Computed values

MgAg6Al2 [P-3m1] by DFT-r2SCAN -> formation energy -0.02 eV/atom
Zn3Ga6Al4Ge3P16 [P-43n] by r2SCAN+rVV10 -> formation energy -0.48 eV/atom
B16BeN16 [P3m1] by DFT-r2SCAN -> formation energy -1.20 eV/atom
δ-lithium aluminum oxide by DFT-r2SCAN -> formation energy -2.95 eV/atom [expt.: LiAlO2 (P41212): formation enthalpy = -1190 kJ/mol, or -3.08 eV/atom (298 K, Kubaschewski's thermochemical tables)]
BaPt2Zn2 [I4/mmm] by DFT-r2SCAN -> formation energy -0.71 eV/atom
LiNaO [Pnma] by DFT-r2SCAN -> formation energy -1.63 eV/atom
IrPd7Sb8 [P-3m1] by DFT-r2SCAN -> formation energy -0.40 eV/atom
Cl48GdPb7Th8 [P-3] by r2SCAN+rVV10 -> formation energy -2.13 eV/atom
SrBiCuO2S [P4/nmm] by optB86b-vdW -> formation energy -1.52 eV/atom
AuPdSe4 [P2/m] by r2SCAN+rVV10 -> formation energy -0.20 eV/atom
O6RhTiV [P42nm] by r2SCAN+U -> formation energy -2.25 eV/atom
As8In9KTe2 [I-4m2] by r2SCAN+rVV10 -> formation energy -0.45 eV/atom
Cr4GaB4 [Immm] by DFT-r2SCAN -> formation energy -0.33 eV/atom
In15GaN16 [I-43m] by r2SCAN+rVV10 -> formation energy -0.16 eV/atom
Ge2O6V [Cmmm] by r2SCAN+U -> formation energy -2.10 eV/atom
Al3C5Hf3 [P63/mmc] by DFT-r2SCAN -> formation energy -0.71 eV/atom